Calculated properties

[r²SCAN] ordered AlSb0.5P0.1As0.4 (space group P1, No. 1): calculated VBM–CBM gap = 1.3 eV
[GGA-PBE] HgCdTe2 (space group I-42d) (remark: doubtful: it includes the strain energy of another functional's geometry): E_form = -0.3 eV/atom
[GGA-PBEsol] Cs2H4AsPO8 (space group Pm, No. 6): average volume per atom = 15 Å3/atom
[MACE-MPA-0+D3(BJ) (machine-learned potential)] ordered Sn0.5Si0.25Ge0.25O2 (space group P1, No. 1): average volume per atom = 15 Å3/atom
[GGA-PBEsol] hexagonal tantalum disilicide: mean density of states in a window of roughly ±0.4 eV centred on EF = 0.311 states/eV per atom
[GGA-PBEsol] Ti2PdZn (space group P4/mmm): E_form = -0.4 eV/atom
[r2SCAN+D3(BJ)] AgNO2 (silver(I) nitrite) (space group Imm2, No. 44), 2D form, 2 layers: cleavage energy Ecl = 0.5 J/m^2
[LDA] ordered CuAl0.5In0.5Se2 (space group I-4, No. 82): average volume per atom = 22 Å3/atom
[GGA-PBE] Al7P3As4 (space group C2), Mg substituting for Al (site 2 of 4), 1 in 14: substitutional energy = 1.0 eV
[MS2] GaN (space group C2/m): calculated VBM–CBM gap = 1.1 eV [expt.: GaN (phase not stated): band gap = 3.4 eV (direct, approximate)]
[GGA-PBEsol] Ta6Fe7 mu phase: average volume per atom = 14 Å3/atom
[MACE-MPA-0 (machine-learned potential)] Rh2Cu3Al5 (space group Cm, No. 8): average volume per atom = 14 Å3/atom
[r²SCAN] ordered Ge0.75Si0.25(11-20) surface (space group R3m, No. 160), 5.9 Å film, hydrogen-capped: valence band maximum below the vacuum level = 4.8 eV
[PBE+D3] ordered Ge0.5Si0.5O2(100) surface (space group Pmn21, No. 31), 8.3 Å film: E_vac − E_CBM = 5.7 eV
[r2SCAN+D3(BJ)-ATM] Ru2B3(10-10) surface (space group P63/mmc, No. 194), 5.0 Å film (remark: doubtful): mean density of states in a window of roughly ±0.2 eV centred on EF = 0.426 states/eV per atom
[MACE-MPA-0 (machine-learned potential)] CsNC (space group Amm2), (010) surface, 11.5 Å film: surface energy σ = 0.2 J/m^2
[GGA-PBEsol] YScAl2N4(11-20) surface (space group R-3m, No. 166), 4.7 Å film: E_vac − E_CBM = 3.1 eV
[GGA-PBEsol] ordered Hg0.5Zn0.5O(11-20) surface (space group P3m1, No. 156), 6.7 Å film: valence band maximum below the vacuum level = 6.2 eV
[GGA-PBEsol] L21 VMn2Si(110) surface, 4.0 Å film (remark: doubtful): mean density of states in a window of roughly ±0.2 eV centred on EF = 0.818 states/eV per atom, spin polarization near the Fermi level = -36.34 %, maximum site-projected spin moment = 1.876 μB
[GGA-PBE] Au4PbBi (space group F-43m, No. 216), neutral vacancy on the lead sublattice, 24-atom cell, from the pure elements: formation energy E_f = 0.9 eV
[LDA] HfNbN2 (space group P3m1), neutral Nb vacancy, 36-atom cell: mean density of states in a window of roughly ±0.4 eV centred on EF = 0.351 states/eV per atom
[GGA-PBEsol] Heusler LaAg2In: mean density of states in a window of roughly ±0.4 eV centred on EF = 0.453 states/eV per atom
[MACE-MPA-0 (machine-learned potential)] HfTh3Pd12 (space group P-3m1, No. 164): shear modulus (VRH average) = 60.31 GPa, Hill Young's modulus EH = 160.4 GPa, maximum zone-centre vibrational frequency of the computational cell = 174.3 cm-1, enthalpy of mixing ΔH_mix from the P63/mmc end members ThPd3 and HfPd3 = 6.003 meV per atom, Poisson's ratio νH in the Hill approximation = 0.330, longitudinal acoustic velocity (polycrystalline average) = 4.383 km s⁻¹
[HSE06@PBE] zincblende magnesium telluride(110) surface, 4.6 Å film: calculated direct band gap = 3.627 eV [expt.: bulk MgTe (F-43m): band gap = 3.6 eV]
[HSE06@PBE] InS (indium(II) sulfide) (space group C2/m, No. 12): calculated direct band gap = 2.066 eV [expt.: InS (Pnnm): smallest direct gap = 2.45 eV (single crystal, 290 K, electroreflectance)]
[HSE06@PBE] ordered Hg0.25Zn0.75S (space group Cm, No. 8): calculated VBM–CBM gap = 2.1 eV
[GGA-PBE] WN (tungsten mononitride) (space group P63mc, No. 186), (10-10) face, 7.5 Å film (remark: doubtful: it includes the strain energy of another functional's geometry): surface energy σ = 1.3 J/m^2
[PET-OMAD-S (machine-learned potential)] MgPb4SnSe2S4 (space group Pm, No. 6): E_form = -0.6 eV/atom
[vdW-DF2] TiFeS2(10-10) surface (space group P-3m1, No. 164), 8.7 Å film (remark: doubtful): magnetic moment per atom = 0.6 μ_B/atom
[revPBE] elpasolite Rb2NaCoF6(110) surface, 6.1 Å film (remark: doubtful: the cell isn't fully relaxed): work function φ = 5.2 eV
[r²SCAN] Ti7PtSi8 (space group Pm, No. 6): mean density of states in a window of roughly ±0.4 eV centred on EF = 0.532 states/eV per atom
[PW91] ordered Cd0.5Hg0.5Se(11-20) surface (space group P3m1, No. 156), 8.7 Å film (remark: doubtful: it includes the strain energy of another functional's geometry): surface energy σ = 0.2 J/m^2